{"compound": "zinc-blende ZnS", "space_group": "F-43m", "system": "at 9 GPa", "method": "DFT-PBEsol", "lattice constant a [Å]": 5.190, "density [g/cm³]": 4.629, "mean distance to the nearest neighbour [Å]": 2.247, "shortest distance from Zn to its first shell of neighbours [Å]": 2.247, "longest distance from Zn to its first shell of neighbours [Å]": 2.247, "change in volume [%]": -8.735, "lab value": "ZnS (F-43m) at ambient pressure: a = 5.41 Å (quoted from Landolt-Börnstein); ZnS (cubic, F-43m) at ambient pressure: density 4.08 g/cm³"}